compound; symmetry; case; functional; remark; result; observed
LaNiO2; P4/mmm; at 10 GPa; vdW-DF-cx; -; "density of states within about 0.2 eV of the Fermi energy 0.313 states/eV per atom; average Fermi velocity 4.818 10⁵ m/s; largest local magnetic moment (spin contribution) 0.000 μ_B"; -
Sb2SSeTe; C2/m, #12; -2% biaxial strain in the (100) plane; rev-vdW-DF2; -; "E_strained − E_unstrained 6.320 meV atom⁻¹; mean in-plane stress σ∥ (positive = tensile) -1.810 GPa"; -
Co13Rh3; Cmm2, #35; -1% biaxial strain in the (010) plane; GGA-PBEsol; -; "first-shell Rh bond distance (max.) 2.604 Å; perpendicular strain ε⊥ along the (010) normal 0.674 %"; -
FeMnCo2Pt8; P-31m; -; r2SCAN+rVV10; -; enthalpy of formation -0.2 eV/atom; -
NbVPt6; P4/mmm; -; GGA-PBEsol; -; enthalpy of formation -0.5 eV/atom; -
Mn (manganese metal); P6_3/mmc, #194; at 15 GPa; r²SCAN; -; mean atomic volume 10 Å³/atom; Mn (I-43m) at ambient pressure: volume = 12.20 Å³/atom (diffraction)
hematophanite-type Fe3Pb4O8Br; -; at 3 GPa; r²SCAN; -; "unit cell dimension a 3.903 Å; c-axis lattice parameter 15.44 Å; volumetric mass density 8.502 g/cc; average nearest-neighbor distance 2.174 Å; average distance from the Br site to its 22 nearest neighbors 3.674 Å"; Fe3Pb4O8Br (P4/mmm) at ambient pressure: a = 3.914, c = 15.509 Å (10 K, neutron powder diffraction)
Ba4Hf3SnO12; P4/mmm; -; r²SCAN; -; computed bandgap 3.5 eV; -
TiVRh; P2/c; +3% biaxial strain in the (001) plane; GGA-PBEsol; -; mean atomic volume 14 Å³/atom; -
C22H14N2; P2_1/c, #14; at 3 GPa; DD-RSH-CAM; -; computed bandgap 3.3 eV; -
Cs2Rb2AuBr2Cl; P2/m; -; r²SCAN; -; mean atomic volume 44 Å³/atom; -
Al5AgNi2; P2, #3; -; SevenNet-l3i5 (machine-learned potential); -; enthalpy of formation -0.3 eV/atom; -
YCuS2; P-4m2, #115; -; r²SCAN; -; mean atomic volume 23 Å³/atom; YCuS2 (Pnma): volume = 21.06 Å³/atom (diffraction)
Pb5Be2S5Se2; Cm, #8; -; SCAN; doubtful: it includes the strain energy of another functional's geometry; enthalpy of formation -0.6 eV/atom; -
CuCo; Pm-3m, #221; at 10 GPa; SCAN+rVV10; doubtful: it includes the strain energy of another functional's geometry; enthalpy relative to the P-3m1 phase 273.9 meV atom⁻¹; -
AgCo4Ti3; P3m1, #156; -; EAM (force field); -; mean atomic volume 14 Å³/atom; -
Ta4Ag; I4/m; -; r²SCAN; -; "volumetric mass density 15.35 g/cc; average nearest-neighbor distance 2.819 Å; unit cell dimension a 7.245 Å; c-axis lattice parameter 3.427 Å; average distance from the Ta site to its 14 nearest neighbors 3.046 Å"; -
CuCo4Se8; F-43m, #216; +1% biaxial strain in the (111) plane, other dimensions held; r²SCAN; -; computed bandgap 0.0 eV; -
AlB2-type magnesium diboride; -; -; GGA-PBEsol; -; mean atomic volume 9 Å³/atom; volume = 9.68 Å³/atom (diffraction)
MnAu4S4; I-42m, #121; -; r2SCAN+rVV10; -; enthalpy of formation 0.0 eV/atom; -
BeNa2GeO4; I-4; on the lattice of BeAg2GeO4; HSE; -; computed direct gap Eg,dir 5.673 eV; -
TiSn4S8Se2; C2/m; -; PET-OMat-S+D3(BJ) (machine-learned potential); -; enthalpy of formation -0.6 eV/atom; -
C12H12N2Te2; P-1; -; rVV10; -; harmonic mean of the directional hole effective masses 1.103 m₀; -
Pb3AsClBr2; P4/mmm, #123; -; DFT-LDA; doubtful: differences from other cells or methods may come from unequal k-meshes, smearings or other settings; c44 9.20 GPa; -